Computed values

Within the relaxation of a second structure type (r²SCAN), hexagonal NaRaP (space group #189) is found to have a ΔE_g^DFT (initial phase → half-Heusler) of -0.06 eV and a [V(half-Heusler) − V(initial)]/V(initial) of 15.9 %.
rhombohedral BiTe3 (space group #166) was studied in the RPA on formation and cohesion (on r²SCAN's orbitals), where its compound formation energy from RPA total energies equals -0.10 eV/atom and its RPA cohesive energy equals 2.40 eV/atom.
Within r²SCAN+rVV10, rhombohedral Sn2Ge2Sb5 (space group #166) is found to have a theoretical density of 6.11 g/cm3, a signed distance to the hull of all other phases (positive above) of 35 meV atom⁻¹, an atomization energy per atom of 3.20 eV/atom and a Fermi-level density of states of 0.07 per eV per atom.
The (110) facet of tetragonal BaSr3Ti2Tc2O12 (space group #123) was studied in r2SCAN, where its E_surf equals 1.26 J/m^2.
SrLaMnFeO6 (space group R3) was studied in r²SCAN+U, where its average volume per atom equals 11.6 Å^3/atom.
Within r2SCAN, monoclinic InSi3N5 (space group #9) is found to have a net magnetic moment μ of 0.00 μB/atom.
Sc4In2O9 (space group P-3c1) was studied in r2SCAN, where its theoretical density equals 5.08 g/cm3, its signed distance to the hull of all other phases (positive above) equals 45 meV atom⁻¹ and its atomization energy per atom equals 6.24 eV/atom.
Within r²SCAN+rVV10, hexagonal Zr2N2Te (space group #194) is found to have a rigidity modulus of 68 GPa and a modulus of elasticity in tension of 177 GPa.
Within r2SCAN, monoclinic Cu2Ta4O11 (space group #15) is found to have an average volume per atom of 12.3 Å^3/atom.
tetragonal Ba2ZrMoO6 (space group #123) was studied in r²SCAN+U, where its highest magnetic moment on any atom equals 1.12 μB, its saturation magnetization equals 0.00 T and its energy change from FM to the most stable non-FM ordering equals -25 meV per magnetic atom.
trigonal CsRb2I2 (space group #164) was studied in rev-vdW-DF2, where its E_exfol equals 17.9 meV/Å², its single-layer E_vac − E_VBM (E_vac − E_F for a metal) equals 2.59 eV, its net magnetic moment per unit area of a freestanding monolayer equals 0 μB per nm², its computed band gap increase from bulk to freestanding monolayer equals 0.00 eV and its vacuum-level shift from one side of a freestanding layer to the other equals 0.00 eV.
monoclinic BeGaSiP3 (space group #5) was studied in r²SCAN+rVV10, where its average volume per atom equals 17.7 Å^3/atom.
monoclinic Hf3TiN5 (space group #12) was studied in r2SCAN, where its theoretical density equals 9.96 g/cm3, its atomization energy per atom equals 7.05 eV/atom and its Fermi-level density of states equals 0.218 per eV per atom.
Hf2Ga2N (space group P63/mmc) was studied in r2SCAN, where its average volume per atom equals 16.6 Å^3/atom.
Mg3Cd2O5 (space group P4/nmm) was studied in r2SCAN, where its theoretical density equals 5.68 g/cm3, its signed distance to the hull of all other phases (positive above) equals 65 meV atom⁻¹, its atomization energy per atom equals 4.37 eV/atom and its Fermi-level density of states equals 0.01 per eV per atom.
Ag2Fe4S7 (space group P21) was studied in HSE06, where its computed minimum direct energy gap equals 1.22 eV.
Within r2SCAN, KAuO2 (space group P21/c) is found to have a net magnetic moment μ of 0.00 μB/atom.
tetragonal TiRuO4 (space group #123) was studied in r2SCAN, where its enthalpy of formation equals -2.01 eV/atom.
Ba3SrTi2Tc2O12 (space group Pn-3m) was studied in r2SCAN, where its net magnetic moment μ equals 0.00 μB/atom.
Within r2SCAN, orthorhombic Ru3O8 (space group #65) is found to have a theoretical density of 5.68 g/cm3, a signed distance to the hull of all other phases (positive above) of 59 meV atom⁻¹, an atomization energy per atom of 4.71 eV/atom and a Fermi-level density of states of 0.42 per eV per atom.
La4CuMn3P3O4Te (space group Pmm2) was studied in r2SCAN, where its theoretical density equals 5.85 g/cm3, its signed distance to the hull of all other phases (positive above) equals 27 meV atom⁻¹ and its atomization energy per atom equals 5.51 eV/atom.
Within r2SCAN, V11As12 (space group R-3) is found to have a highest magnetic moment on any atom of 1.53 μB, a saturation magnetization of 0.21 T, a magnitude of the spin polarisation of the Fermi-level density of states of 38 % and an energy change from FM to the most stable non-FM ordering of -26 meV per magnetic atom.
Within r2SCAN, forsterite (Mg2SiO4) (space group Pnma) is found to have an enthalpy of formation of -3.08 eV/atom. In experiments on it, the formation enthalpy is -2177 kJ/mol (298 K, Kubaschewski's thermochemical tables).
Within r2SCAN, triclinic CaCoCrWSe6 (space group #2) is found to have an average volume per atom of 22.7 Å^3/atom.
Within r2SCAN, the (103) facet of tetragonal YMn2B2 (space group #139) is found to have an E_surf of 1.83 J/m^2.
Within HSE06, orthorhombic LNO327 (space group #63) is found to have a computed energy band gap of 1.96 eV.
tetragonal Ir2MnGa (space group #123) was studied in r2SCAN, where its average volume per atom equals 13.9 Å^3/atom.
The (116) facet of D022 TaPt3 (space group #139) was studied in r2SCAN, where its E_vac − E_F equals 4.80 eV.
Within r²SCAN+U, orthorhombic MgFeIn4O8 (space group #17) (remark: the magnetic order is undecided) is found to have a net magnetic moment μ of 0.00 μB/atom.
monoclinic FeIn2Se3S (space group #11) was studied in r²SCAN+rVV10, where its enthalpy of formation equals -0.59 eV/atom.
Within r²SCAN+rVV10, monoclinic BiSbSe3 (space group #11) is found to have a rigidity modulus of 13 GPa and a modulus of elasticity in tension of 33 GPa.
Within r2SCAN, monoclinic Y2Sc3Ni3 (space group #12) (remark: the magnetic order is undecided) is found to have a highest magnetic moment on any atom of 0.10 μB, a saturation magnetization of 0.06 T and a magnitude of the spin polarisation of the Fermi-level density of states of 5 %.